First-principles data

- YAu₃P₂ (Ibam): r2SCAN+rVV10 atomic volume 22 Å³ per atom
- Sc₂O₃ (scandium oxide) (Pbcn), non-spin-polarized: r²SCAN atomic volume 11 Å³ per atom; vs expt.: Sc2O3 (Ia-3): volume = 11.92 Å³/atom (diffraction)